Simulation summary

Pt$_{4}$Ti$_{3}$ (#139), under uniaxial strain of -1.6% in the [100] direction | GGA-PBEsol | cell volume per atom: 15.5 Å3/atom
Pd5Au2Cu (I4/mmm) | r2SCAN+SOC | cell volume per atom: 15.1 Å3/atom
Mn$_{4}$CaSrP$_{4}$ (#65) | HSE06 (remark: doubtful) | cell volume per atom: 20.9 Å3/atom
CuCoHfSi$_{2}$ (#119) | MACE-MPA-0 (machine-learned potential) | cell volume per atom: 13.7 Å3/atom
RuMgGe$_{2}$O$_{6}$ (#12) | HSE06 | cell volume per atom: 11.0 Å3/atom
Sr$_{3}$NF$_{3}$ (#221) | vdW-DF3-opt2 | cell volume per atom: 19.3 Å3/atom
Y$_{4}$O (#221) | vdW-DF3-opt2 | cell volume per atom: 23.6 Å3/atom
ZnCu$_{2}$SiS$_{3}$Te (#8) | LDA | cell volume per atom: 19.0 Å3/atom
ReMo$_{2}$S$_{5}$Te (#8) | HSE06+D3(BJ) | cell volume per atom: 17.8 Å3/atom
Cu$_{3}$Pt (#139) | r²SCAN | cell volume per atom: 12.5 Å3/atom
In3Al2AsSb4 (R3m), at 0.5 GPa | r²SCAN | cell volume per atom: 31.1 Å3/atom
CsCl-type ZnY | GGA-PBEsol | cell volume per atom: 21.8 Å3/atom [observed: volume 22.90 Å³/atom (diffraction)]